Simulation summary

formula; symmetry; system; lab value; method; remark; highest optical phonon frequency at Γ [cm^-1]
gamma-Si3N4; Fd-3m; -; Si3N4 (P63/m): highest zone-centre phonon = 1047 cm⁻¹ (Raman); AM05; without LO-TO splitting; 957
Al3PBi2; P3m1, no. 156; -; -; PET-OMAD-S (machine-learned potential); without LO-TO splitting; 396
SnGe3Si8; P3m1, no. 156; -; -; PET-MAD-S 1.6 (machine-learned potential); without LO-TO splitting; 483
Au2Mo3V3; R32, no. 155; -; -; DFT (r2SCAN); without LO-TO splitting; 235
Ga2CaS2Te2; C2, no. 5; -; -; DFT (PBEsol); without LO-TO splitting; 349
A15 Cr3Si; -; biaxial ε∥ = -1%, (111) plane; -; DFT (PBEsol); without LO-TO splitting; 437
Ga3In3P4As2; P3m1, no. 156; -; -; DFT (r2SCAN); without LO-TO splitting; 373
Pt3Pd; I4/mmm; +1.5% biaxial strain in the (001) plane; -; hybrid DFT (HSE06); without LO-TO splitting; 206
GaRbPH; P63mc, no. 186; with the lattice vectors of RbAlPH; -; DFT (PBEsol); without LO-TO splitting; 1650
IrSnF6; R-3, no. 148; with the lattice vectors of PbIrF6; -; DFT (r2SCAN); without LO-TO splitting; 471
TaCa2NaO5; Immm, no. 71; -; -; MACE-MPA-0 (machine-learned potential); without LO-TO splitting; 722
Au2Cs3Br; Immm, no. 71; pressurized to 4 GPa; -; DFT (r2SCAN); without LO-TO splitting; 129
TiZnF6; C2/m, no. 12; -; -; DFT (r2SCAN); without LO-TO splitting; 667
SrBaBr2; R-3m; -; -; DFT (r2SCAN); without LO-TO splitting; 126
Cd4SSeTe2; P3m1; -; -; DFT (PBEsol); without LO-TO splitting; 265
TiSiO4; Cmmm; at 10 GPa; -; DFT (r2SCAN); without LO-TO splitting; 918
Tl4SbBi3; P-43m, no. 215; -; -; PET-OMAD-S (machine-learned potential); without LO-TO splitting; 133
Ga3AlP2Sb2; Cmm2; +1.5% uniaxial strain along [001]; -; DFT (PBEsol); without LO-TO splitting; 385
Cd2Pb2SeS3; C2; -; -; DFT (PBEsol); without LO-TO splitting; 243
rock-salt AgCl; Fm-3m; +1.6% uniaxial strain along [111], other dimensions held; unstrained AgCl (Fm-3m): highest zone-centre phonon = 105 cm⁻¹ (290 K, far-infrared reflection); DFT (PBEsol); without LO-TO splitting; 112
Pb2SeTe; P4/nmm, no. 129; biaxial ε∥ = +2.4%, (001) plane; -; DFT-LDA; without LO-TO splitting; 130
B20 NiSi; P213; -2% biaxial strain in the (001) plane; NiSi (Pnma): highest zone-centre phonon = 398 cm⁻¹ (film, Raman scattering at room temperature); DFT (PBEsol); without LO-TO splitting; 396
BiAuTe2; R-3m, no. 166; with the lattice vectors of InBiTe2; -; DFT (PBEsol); without LO-TO splitting; 88
Al5GaAs5Sb; P3m1, no. 156; -; -; DFT (PBEsol); without LO-TO splitting; 377